B2 ScIr: theory against experiment

Lattice constant a. Calculations give 3.205 Å with hybrid DFT (HSE06), 3.198 Å with r²SCAN0, 3.241 Å with B3LYP, 3.252 Å with RPBE, 3.157 Å with HSE06+D3, 3.162 Å with DFT (LDA), 3.228 Å with DFT (PBE), 3.196 Å with revTPSS, 3.205 Å with PBE0, 3.191 Å with DFT (PBEsol), 3.196 Å with SCAN, 3.202 Å with r²SCAN+rVV10, 3.212 Å with DFT (r2SCAN) and 3.208 Å with rev-vdW-DF2. In the lab it is 3.206 Å (diffraction).

Volume. Calculations give 16.83 Å³/atom with DFT (PBE), 17.16 Å³/atom with rVV10, 16.46 Å³/atom with hybrid DFT (HSE06), 16.92 Å³/atom with BEEF-vdW, 17.97 Å³/atom with vdW-DF2, 16.22 Å³/atom with DFT (PBEsol), 16.41 Å³/atom with r²SCAN+rVV10, 16.57 Å³/atom with DFT (r2SCAN), 16.35 Å³/atom with r²SCAN0, 16.28 Å³/atom with vdW-DF-cx, 16.21 Å³/atom with PET-OMAD-S (machine-learned potential), 16.46 Å³/atom with PBE0, 16.5 Å³/atom with rev-vdW-DF2 and 16.47 Å³/atom with r²SCANh. Experiment gives 16.48 Å³/atom (diffraction).

Formation energy. Calculations give -1.103 eV/atom with r²SCAN, corrected for spin-orbit coupling, -1.007 eV/atom with DFT (PBEsol), -1.146 eV/atom with PET-OMATPES (a learned potential that was trained on r²SCAN), at its own relaxed structure and not DFT's, -1.222 eV/atom with hybrid DFT (HSE06), -1.234 eV/atom with PBE0, -1.063 eV/atom with rVV10, -1.234 eV/atom with SCAN, -1.355 eV/atom with B3LYP, -1.019 eV/atom with DFT (PBE), -1.051 eV/atom with DFT (LDA), -1.27 eV/atom with HSE06+D3, -1.047 eV/atom with BEEF-vdW, with its ensemble's spread, -1.122 eV/atom with DFT (r2SCAN) and -1.201 eV/atom with r²SCANh. In the lab it is -179.4 kJ/mol, or -0.9297 eV/atom (formation enthalpy, powder, direct synthesis calorimetry).